At the r²SCAN level, a (001)-oriented tetragonal silver orthosilicate surface (P42/n, No. 86) (7.0 Å film) shows a γ_surf of 0.74 J m⁻². At the PET-OMat-S (machine-learned potential) level, tetragonal CoPtNi3Al3 (P4mm, No. 99) shows a second-order elastic constant C44 of 123.1 GPa, a ν (Hill average) of 0.341, a longitudinal wave velocity of the polycrystalline aggregate of 5.474 km s⁻¹, an aggregate shear-wave velocity VS of 2.687 km s⁻¹ and a Debye temperature from elastic wave velocities of 390.4 K. At the r²SCAN level, SrAgTeF (P4/nmm) shows an atomic volume of 22.7 Å³ per atom. At the PBEsol level, a (010) film of BeZnS2 (about 12 Å thick ({10-10} on the underlying hexagonal axes)) shows an electron affinity of 2.98 eV. At the PBEsol+D3(BJ) level, a neutral O interstitial in Li4ZnN2 (R-3m) (28-atom cell, from the pure elements) (remark: doubtful: it includes the strain energy of another functional's geometry) shows a formation enthalpy of -1.16 eV. According to r2SCAN+rVV10, a (11-20)-oriented trigonal CsScMnBr6 surface (P312, No. 149) (6.8 Å film) (remark: doubtful: it includes the strain energy of another functional's geometry) has a γ_surf of 0.19 J m⁻². According to PBEsol+U, a neutral Pb_i center in rhombohedral K2PbCr2O8 (R-3m, No. 166) (26-atom cell) (remark: doubtful) has a computed max. energy gap near EF of 0.813 eV. According to vdW-DF, cubic lead metagermanate (Pm-3m, No. 221) has a bulk modulus B0 of 122 GPa. As measured, it has a bulk modulus of 196 GPa (powder, Birch-Murnaghan fit to diamond-anvil-cell P-V data). According to HSE06, a (10-10)-oriented hexagonal Ti6ZnTe2 surface (P-62m, No. 189) (12.2 Å film) has a computed band gap of 0.00 eV. At the PBEsol+SOC level, the (001) surface of NpS (Fm-3m) (5.4 Å film) shows a density of states N(E) averaged over approximately EF ± 0.2 eV of 3.616 states/eV per atom, a largest local spin magnetic moment μ_spin of 3.324 μB and a maximum absolute local orbital moment of 2.813 μB. According to PET-MAD-S 1.6 (machine-learned potential), monoclinic Sc2AlIn3Te8 (C2/m, No. 12) has a ΔHf of -0.78 eV/atom. At the PET-OMat-S (machine-learned potential) level, trigonal InGa3P3Sb (P3m1, No. 156) shows a ΔHf of -0.24 eV/atom.